Computed values

Formula; Symmetry; Theory; Volume [Å³ per atom]; expt.
RaHfN2; Pna21; r2SCANh; 20.6; -
VS2; P63/mmc; r2SCAN+rVV10; 17.5; -
MoRu2; P63/mmc; r2SCAN; 14.2; -
Rh5AgSn2; C2/m; r2SCAN; 15.6; -
Zn2GaAlAs2S2; Pm; r2SCAN; 21.2; -
Cs3ReO5; P3121; HSE06; 22.7; -
Hf3CoIrCuInSb2; Pm; r2SCAN; 18.4; -
K2VMo7S16; P1; r2SCAN; 23.1; -
Zr2W3Re; P4332; r2SCAN; 18.2; -
ε-TaN; P-62m; r2SCAN; 11.4; volume 11.34 Å³/atom (diffraction)
HgZnGa3As3Se2; P1; r2SCAN+rVV10; 23.6; -
Na2CaTaAs3; Pnma; r2SCAN; 25.0; -